Computed values

| compound | space group | system | theory | remark | theoretical electronic band gap [eV] | measured |
|---|---|---|---|---|---|---|
| Mg3ZnO4 | P4/mmm | -4.5% uniaxial strain along [001] | DFT (PBE) | - | 3.23 | - |
| pyrochlore Lu2Ti2O7 | Fd-3m | at 8 GPa | HSE03 | - | 3.99 | - |
| Al2O6ScY | No. 164 | -2% biaxial strain in the (0001) plane | DFT (PBE) | - | 3.97 | - |
| ordered W0.5Mo0.5Te2 | No. 187 | -1.6% biaxial strain in the (0001) plane | GLLB-SC | - | 1.00 | - |
| Ga3AlP4 | P3m1 | - | PBE0@PBE | doubtful: the step to a band edge, which was taken from another method's bands, may not hold here | 2.84 | - |
| In3GaP4 | Amm2 | C2 order | LAK | - | 1.50 | In0.75Ga0.25P (P63mc): band gap = 1.6 eV (nanostructure, 10 K, photoluminescence assigned to band-to-band emission) |
| C6MoNbW4 | No. 187 | - | revPBE | - | 0.00 | - |
| layered perovskite Sr2MoO4 | I4/mmm | at 3 GPa | DFT (PBEsol) | - | 0.00 | Sr2MoO4 (I4/mmm) at ambient pressure: band gap = 0 eV (a metal, no gap) |
| ScCuCr2S4 | P4/mmm | at 5 GPa | RPBE | - | 0.00 | - |
| Cu2Pt | No. 12 | +3% biaxial strain in the (001) plane | DFT (PBE) | - | 0.00 | - |
| ordered Ta1.5Nb0.5O5 | No. 8 | +1.5% biaxial strain in the (100) plane | HSE06@PBE | - | 3.77 | - |
| Al2Mg3O6 | No. 160 | - | DFT (PBEsol) | - | 3.58 | - |
| CoGa3 | No. 136 | +1% uniaxial strain along [100] | DFT (PBE) | - | 0.00 | unstrained CoGa3 (tetragonal, P42/mnm): band gap = 0 eV (a metal, no gap) |
| ordered CdS0.75Se0.25 | No. 25 | +0.8% biaxial strain in the (001) plane | PBEsol0 | - | 2.19 | - |
| W2MoReS8 | Pmm2 | +1.5% biaxial strain in the (010) plane | GFN1-xTB (tight binding) | doubtful: it relaxed to a cell whose proportions differ from the given one's by over 8% | 0.00 | - |
| CCd3Sc | No. 221 | on the lattice of ScAg3C | LDA (VWN) | - | 0.00 | - |